First-principles data

Task: estimate the r²SCAN result for LiMgGeSi$_2$N$_5$ in P2$_1$, monoclinic.
Answer: electronic permittivity 4.34, lowest optical vibration at Γ 172 cm⁻¹ and highest vibration at Γ, with the longitudinal shift 1064 cm⁻¹

Task: estimate the r²SCAN+rVV10 result for K3As6P in P41.
Answer: change of the mean refractive index with pressure 89.96 10⁻³ per GPa, largest stress-optic coefficient 101.35 per TPa, largest acousto-optic figure of merit for longitudinal sound 271.40 10⁻¹⁵ s³/kg and largest Brillouin figure n⁷p²/ρv 2475 10⁻⁹ m² s/kg

Task: estimate the PBEsol result for Pt$_3$InGa$_2$ in P6/mmm, hexagonal.
Answer: formation energy -0.56 eV per atom

Q: What does r²SCAN+rVV10 give for BaSe3 in P-421m?
A: The volume is 28.2 Å³ per atom.
When it is measured, the volume is 28.15 Å³/atom (diffraction).

Q: What does PBEsol give for AlTi$_2$O$_4$ in Fd$\bar{3}$m, cubic?
A: The net magnetic moment is 0.00 μB per atom.

Q: What does strained cells' stresses (r²SCAN+rVV10) give for TlCu$_2$VTe$_4$ in Cc, monoclinic (temperature: 600, bands: hse06, carriers: holes, doping: 19)?
A: The longitudinal modulus, as AMSET was given it is 36 GPa.

Task: estimate the HSE06 result for Ba7Ir6O19 in C2/m.
Answer: calculated band gap 1.09 eV

Q: What does r²SCAN give for Al$_7$Si in Fm$\bar{3}$m, cubic?
A: The volume is 15.6 Å³ per atom.